{"compound": "CsCl-type CsBr", "space_group": "Pm-3m", "method": "vdW-DF-cx", "remark": "without LO-TO splitting", "highest-frequency Γ mode without LO–TO splitting [cm^-1]": 74, "experiment": "highest zone-centre phonon 76.39 cm⁻¹ (measured phonon dispersion)"}
{"compound": "sillenite Bi12SiO20", "method": "revPBE", "lattice parameter a [Å]": 10.406, "experiment": "a = 10.104 Å (cubic, 296 K)"}
{"compound": "corundum-type V2O3", "method": "AM05", "lattice parameter a [Å]": 4.773, "unit cell dimension c [Å]": 14.242, "experiment": "a = 4.952, c = 14.005 Å (corundum, 298 K)"}
{"compound": "rock-salt AgBr", "space_group": "Fm-3m", "method": "r²SCAN+D4", "transverse optical phonon frequency at the Γ point [cm^-1]": 88.1, "experiment": "zone-centre TO phonon 81 cm⁻¹ (far-infrared spectroscopy)"}
{"compound": "Ruddlesden-Popper Sr2TiO4", "space_group": "I4/mmm, tetragonal", "method": "r²SCAN, harmonic", "maximum phonon frequency at Γ with the non-analytical term correction [cm^-1]": 727}
{"compound": "monoclinic Pb2Nb2O3(SeO3)4", "space_group": "C2/c, monoclinic", "method": "GGA-PBE", "E_f [eV/atom]": -1.5}
{"compound": "ilmenite FeTiO3", "space_group": "R-3", "method": "vdW-DF2, under hydrostatic pressure", "bulk modulus K [GPa]": 150, "experiment": "bulk modulus 177 GPa (high-pressure X-ray diffraction)"}
{"compound": "BeAl2O4", "space_group": "Pnma", "system": "on the r2SCAN structure", "method": "r²SCAN with spin-orbit coupling", "theoretical band-gap energy [eV]": 7.3, "experiment": "band gap 9.0 eV (chrysoberyl, single crystal)"}
{"compound": "tetragonal CaWO4", "method": "r²SCAN+rVV10", "longitudinal sound speed [km/s]": 4.77, "shear-wave speed [km/s]": 2.51, "TD [K]": 354, "experiment": "longitudinal speed of sound 4.616 km/s (tetragonal, 293 K, Hill average of measured adiabatic single-crystal elastic constants), transverse speed of sound 2.472 km/s (tetragonal, 293 K, Hill average of measured adiabatic single-crystal elastic constants), Debye temperature 355 K"}
{"compound": "monoclinic K2Mo3O10", "space_group": "C2/c, monoclinic", "method": "r²SCAN+D3", "total (electronic + ionic) dielectric constant": 8, "experiment": "static permittivity 5.6 (ceramic, microwave frequency, sintered at 520 °C)"}
{"compound": "cubic Cu3CdTi4O12", "space_group": "Im-3, cubic", "method": "DFT-LDA", "spin magnetic moment μS on the copper atom [μ_B]": 0.49}
{"compound": "tetragonal Li2B4O7", "space_group": "I4_1cd, tetragonal", "method": "vdW-DF2", "cell volume per atom [Å3/atom]": 10, "experiment": "volume 8.89 Å³/atom (diffraction)"}